Calculated properties

Q: What does r2SCAN with the coupling to phonons give for rhombohedral NaC₆ [R3̄m, No. 166] (spin-orbit: if heavy)?
A: The r2SCAN electronic specific heat coefficient γ, including any spin-orbit correction is 6.39 mJ/(mol K²).

Q: What does r2SCAN, with HSE06's ε∞ give for orthorhombic LiGdTi₂O₆ [Cmc2₁, No. 36]?
A: The wavenumber of the highest vibrational mode at the Brillouin zone center with TO–LO splitting is 897 cm-1.

Q: What does DFT-r2SCAN give for tetragonal CaNi₂Si₂ [I4/mmm, No. 139]?
A: The volume per atom is 15 Å^3/atom.

Q: What does r2SCAN+rVV10 give for Ga3AsSe2 [P3m1]?
A: The D_calc is 5.11 g/cc, the energy above the convex hull of competing phases is 33 meV atom⁻¹ and the energy of cohesion is 3.49 eV atom⁻¹.

Q: What does ensemble Monte Carlo (on r2SCAN's valleys corrected by HSE06, with an input set by hand) give for orthorhombic Ag₂SiS₃ [Imm2, No. 44] (bands: hse06, direction: fastest, kelvin: 300, field: 100, length: 50, height: 0.57) (remark: with an input chosen by hand)?
A: The maximum electron drift velocity is 1.80 10⁷ cm/s, the electric field to reach 90% of the maximum electron drift velocity is 54 kV/cm, the v_drift (electrons, F = 100 kV/cm) is 1.75 10⁷ cm/s, the ensemble-averaged electron energy at a field strength of 100 kV/cm is 0.302 eV, the electron ⟨v⟩ over the first 50 nm travelled at F = 100 kV/cm is 2.13 10⁷ cm/s and the longitudinal electron mobility (∥ E, Monte Carlo) is 480 cm²/Vs.

Q: What does DFT-r2SCAN give for MgCu4Sn [F-43m]?
A: The intermediate principal plasma energy normalized to the largest is 1, the solar absorptance α_s (flat surface) is 33 %, the visible light transmission (VLT) at 10 nm film thickness is 14 %, the −ε′/ε″ (800 nm) is 0.00, the reflectivity at 800 nm is 71 % and the ΔR between polarizations at 800 nm is 0 points.

Q: What does HSE06 with spin-orbit coupling where it matters give for monoclinic Hg₃Be₄Te₇ [C2, No. 5] (carriers: both)?
A: The electron band mass is 0.42 m_e.

Measurements on ScVO4 (I41/amd) find an optical gap of 3.49 eV (77 K, lowest band of the luminescence excitation spectrum).
Task: estimate the DFT-HSE06 result for zircon-type ScVO₄.
Answer: calculated electronic band gap 4.2 eV

Task: estimate the Boltzmann equation in r2SCAN+rVV10 result for hexagonal Cs₂W₃Mo₃Te₃Se₃ [P6̄, No. 174] (temperature: 300).
Answer: mean phonon thermal conductivity κ_ph at 300 K calculated using r2SCAN with van der Waals corrections 1.97 W/(m·K), lowest directional κ_L at 300 K (r2SCAN, phonon BTE) 0.42 W/(m·K), max-to-min anisotropy ratio of the phonon thermal conductivity at 300 K from r²SCAN BTE calculations 12.01, mean relative spectral width of the phonon modes at 300 K from Boltzmann transport theory at the r²SCAN level 1.28 % and coherence fraction κ_C/(κ_P + κ_C) at 300 K from r2SCAN BTE calculations 3.80 %

Task: estimate the phonons at Γ and the response to a field (r2SCAN+rVV10) result for triclinic WRe₂Te₄ [P1̄, No. 2] (temperature: 600, bands: hse06, carriers: electrons, doping: 19).
Answer: ε_s (AMSET input) 15.9 and effective phonon energy for polar optical scattering 20 meV

Task: estimate the r2SCAN0 result for rhombohedral Ba₂Mg(BO₃)₂ [R3̄m, No. 166] (remark: without LO-TO splitting).
Answer: ω_max(Γ) 1269 cm-1

When WTe2 (Pmn21) is measured, the Young's modulus is 149.1 GPa (monolayer).
Task: estimate the r2SCAN+rVV10 result for rhombohedral WTe₂ [R3̄m, No. 166].
Answer: modulus of elasticity in shear 23 GPa and tensile modulus 59 GPa